Formula & Symmetry & System & Method & Result & experimental value \\
\hline
BaPtCuAl$_5$ & Imm2, No. 44 & neutral Va$_{Ba}$, at the Ba-rich extreme & DFT (r2SCAN) & formation energy 3.34 eV & - \\
Y$_2$NiIr$_3$ & R$\bar{3}$m, No. 166 & - & DFT (r2SCAN) & shear modulus 79 GPa; Young's modulus 209 GPa & - \\
SrMgPt & Pnma & (112) surface & DFT (r2SCAN) & surface energy 0.78 J/m2 & - \\
HfCu6Si2 & P4/mmm & - & DFT (r2SCAN) & energy of the cheapest swap of two unlike atoms 0.19 eV & - \\
Li$_2$CuW$_2$O$_8$ & P$\bar{1}$, No. 2 & - & r2SCAN+U & largest atomic moment 0.69 μB; magnetisation 0.00 T; lead of parallel spins over the best other order -2 meV per magnetic atom & ordered moment = 0.65 μB (for Cu, at 1.5 K, by neutron diffraction, on a polycrystal) \\
YSc$_2$Sn & Cmcm, No. 63 & - & DFT (r2SCAN) & volume 26.3 Å³/atom & - \\
Mn$_3$Co$_4$Al & Im$\bar{3}$m, No. 229 & (211) surface plane & DFT (r2SCAN) & work function 4.21 eV & - \\
Cu$_2$O(SeO$_3$)-II & - & - & DFT (r2SCAN) & formation energy -0.79 eV/atom & - \\
Gd$_3$Pd$_5$ & Cmcm, No. 63 & - & DFT-PBEsol & shear modulus 24 GPa; Young's modulus 68 GPa & - \\
Cd$_2$ZnTe$_3$ & Cc, No. 9 & (22$\bar{1}$) surface plane & DFT (r2SCAN) & surface energy 0.37 J/m2 & - \\
YSb3Se6 & P21/m & neutral Sb vacancy, Sb-rich & r2SCAN+rVV10 & formation energy 1.64 eV & - \\
UNiGa$_5$ & P4/mmm, No. 123 & - & DFT (r2SCAN) & bulk modulus 102 GPa & - \\
Nb$_3$Pd & Pm$\bar{3}$n, No. 223 & (221) surface plane & DFT (r2SCAN) & work function 3.90 eV & - \\
Ba$_3$MoN$_4$ & Pbca, No. 61 & - & DFT (r2SCAN) & elongation of the equilibrium shape 1.23; flatness of the equilibrium shape 1.211; share of the equilibrium shape on its main form of face 54 %; mean surface energy of the equilibrium shape 0.63 J/m²; formation energy of a 5 nm particle -0.965 eV per atom & - \\
Ta8Mn & I4/mmm & - & DFT (r2SCAN) & formation energy 0.03 eV/atom & - \\
K$_2$WSe$_4$ & Pnma, No. 62 & - & r2SCAN+rVV10 & density 4.45 g/cm³; energy above competing phases -48 meV/atom; cohesive energy 3.95 eV/atom & - \\
MgTa$_2$O$_6$ & P321, No. 150 & - & DFT (r2SCAN) & volume 11.0 Å³/atom & MgTa2O6 (P42/mnm): volume = 11.38 Å³/atom (diffraction) \\
CaMg$_{40}$Zn$_7$N$_{32}$ & Imm2, No. 44 & - & r2SCANh & net magnetic moment 0.00 μB/atom & - \\
Y$_4$Ga$_2$O$_9$ & P2$_1$/c, No. 14 & - & hybrid DFT (HSE06) & formation energy -3.14 eV/atom & - \\
Hf3MnCo8 & R3m & - & DFT (r2SCAN) & net magnetic moment 1.12 μB/atom & - \\
ordered Zr$_{0.5}$Ti$_{2.5}$N$_2$ & C2/m, No. 12 & (100) surface plane & RPBE & adsorption energy of H by RPBE -0.754 eV & - \\
La$_{11}$Rh$_4$In$_9$ & Cmmm, No. 65 & - & DFT-PBEsol & density 7.77 g/cm³; energy above competing phases -30 meV/atom; states at Fermi level 0.82 per eV per atom & - \\
Ca3IrZn2 & Pnma & (100) surface & DFT (r2SCAN) & work function 3.03 eV & - \\
CsCl-type RhZn & - & (210) surface plane & DFT (r2SCAN) & work function 4.52 eV & - \\